When AgLaO₂ [P6₃/mmc, No. 194] is calculated with DFT (PBEsol), the lowest optical phonon at the zone centre (negative if imaginary) is 27.62 cm⁻¹, the mean electronic relative permittivity is 4.917, the long-wavelength refractive index (mean over directions) is 2.217 and the birefringence (extraordinary less ordinary index) is -0.073.
When Cs [Im-3m] (-2.4% uniaxial strain along [001]) is calculated with DFT (PBEsol), the volume is 108.4 Å³/atom. In experiments on unstrained Cs (Im-3m), the volume is 111.66 Å³/atom (78 K, diffraction).
We ran hybrid DFT (HSE06) on MgZn₃S₄ [P3m1, No. 156] and found that its theoretical smallest direct gap is 3.584 eV. Experiment gives Zn0.75Mg0.25S (alloy, P63mc) a band gap of 3.95 eV (film, 300 K, optical transmission).
We ran DFT (PBEsol) on GeSc₂Te₄ [I4̄m2, No. 119] ((001)-plane biaxial strain: +1.6%) and found that its energy relative to the unstrained cell is 6.237 meV/atom and its mean in-plane stress, positive in tension is 2.135 GPa.
When GeHf₂O₆ [C222, No. 21] is calculated with DFT (PBE) (remark: doubtful), the lowest optical phonon at the zone centre (negative if imaginary) is -28.83 cm⁻¹.
We ran HSE06@PBE on HgMg3S4 [Pm] (at 4.5 GPa) and found that its theoretical band gap is 2.98 eV.
When Sb3Ga2PAs4 [R3m] is calculated with TPSS (remark: doubtful: it includes the strain energy of another functional's geometry), the formation energy is -0.07 eV/atom.
When FeCo₃ [Pmm2, No. 25] ((001)-plane biaxial strain: +1%) is calculated with DFT (PBEsol), the lattice constant a is 2.492 Å, the lattice constant b is 4.088 Å, the lattice constant c is 4.231 Å, the density is 8.964 g/cm³, the mean distance to the nearest neighbour is 2.448 Å and the shortest distance from Co to its first shell of neighbours is 2.442 Å.